## Sc₈InGaAl₂N₁₂ (P1̄, no. 2), biaxial ε∥ = -3%, (001) plane
DFT-PBE results
remark: doubtful
total (electronic + ionic) dielectric constant: 41.9

## Ru₂Co₃Ni₃ (P4̄m2, no. 115)
SevenNet-l3i5 (machine-learned potential) results
elastic stiffness c44: 149.4 GPa

## SbVTe4 (P-6m2)
PBE+D3(BJ) results
net spin moment: 0.15 μB per atom

## BAs (P6̄m2, no. 187)
HSE03 results
theoretical direct band gap: 0.972 eV
experimental value: BAs (zinc blende, F-43m): smallest direct gap = 4.12 eV (300 K, spectroscopic ellipsometry)

## C, sheet, +2% uniaxial strain in its plane, at right angles to a shortest lattice vector, other dimensions held
DFT-PBEsol results
electron work function: 4.39 eV

## CSi₅ (P3m1, no. 156)
DFT (LDA) results
D(E) averaged from about 0.2 eV below to about 0.2 eV above EF: 0.113 states/eV per atom
polycrystalline shear modulus in the Voigt-Reuss-Hill approximation: 64.09 GPa
modulus of elasticity (Hill average): 160.7 GPa
elastic stiffness c11: 175.2 GPa
elastic stiffness c12: 54.71 GPa
elastic stiffness c13: 66.22 GPa

## TiSiO₄ (F4̄3m, no. 216), biaxial ε∥ = +1.5%, (001) plane
DFT-PBE results
density: 1.837 g/cm³
mean NN distance: 1.666 Å
shortest Ti–neighbor distance in the first coordination shell: 1.815 Å
distance from titanium to the furthest atom in its first coordination sphere: 1.815 Å
strain along the (001) plane normal: -2.259 %

## Cu₄In₃ScO₈ (C2/m, no. 12)
DFT-PBEsol results
remark: doubtful
orientationally averaged effective hole mass (harmonic average): 3.468 m_e